ordered Ga0.2Al0.8Sb (Cm) by AM05 → V/N 29 Å³/atom
NbHfSc2Ge2 (P-4m2) by LAK → V/N 20 Å³/atom
Cs2GeP2 (Ibam) by LDA → V/N 32 Å³/atom
ordered CdSe0.5Te0.5 (R-3m) by PET-MAD-S 1.6 (machine-learned potential) → V/N 26 Å³/atom
BiSnBa2 (P4/mmm) by r2SCAN → V/N 38 Å³/atom
η-Ti3N2 (R-3m), at 20 GPa by r2SCAN → V/N 10 Å³/atom
ZrTiNb2N4 (Pmmm) by SevenNet-l3i5 (machine-learned potential) → V/N 11 Å³/atom
La2O2Se (P-3m1), at 1 GPa by HSEsol → V/N 20 Å³/atom; vs expt.: La2O2Se (P-3m1) at ambient pressure: volume = 20.44 Å³/atom (diffraction)
HP-Bi2O3 (P31c), +0.8% (10-10) biaxial strain by r2SCANh+SOC → V/N 16 Å³/atom; vs expt.: unstrained Bi2O3 (P-421c): volume = 16.91 Å³/atom (diffraction)
CsAu2PSe4 (I222), at 1.5 GPa by PET-OMat-S (machine-learned potential) → V/N 30 Å³/atom
Y2ScCu (P4mm) by r2SCAN → V/N 25 Å³/atom
AgK2CsO2 (I4/mmm) by r2SCAN+D3(BJ) → V/N 23 Å³/atom
Si4As7N (R3) by PBEsol → V/N 17 Å³/atom
GaMoN2 (P3m1) by OFR2 → V/N 12 Å³/atom
VAlGaInAs4 (Pm), uniaxial strain ∥ [100]: +1.6% by SevenNet-0 (machine-learned potential) → V/N 25 Å³/atom
Ni3IrY2 (R-3m) by SOGGA11 → V/N 17 Å³/atom